## ScPdAl (Pnma)
r2SCAN results
bulk modulus: 116 GPa

## C14H14CoN2O4 (P-1)
r2SCAN+rVV10 results
bulk modulus: 20 GPa

## ZrNi2Ge2 (I4/mmm)
r2SCAN results
bulk modulus: 162 GPa

## Fe3P (I-4)
r2SCAN results
bulk modulus: 179 GPa
observed: bulk modulus 162.1 GPa (single crystal, 300 K, single-crystal XRD in a diamond anvil cell with neon)

## RuRh2Ga4 (I4/mmm)
r2SCAN results
bulk modulus: 180 GPa

## VSiF6 (R-3)
r2SCAN+U results
bulk modulus: 34 GPa

## Tb2GeB2O8 (Pbcn)
r2SCAN results
bulk modulus: 151 GPa

## Y2TeSe2 (Immm)
r2SCAN+rVV10 results
bulk modulus: 44 GPa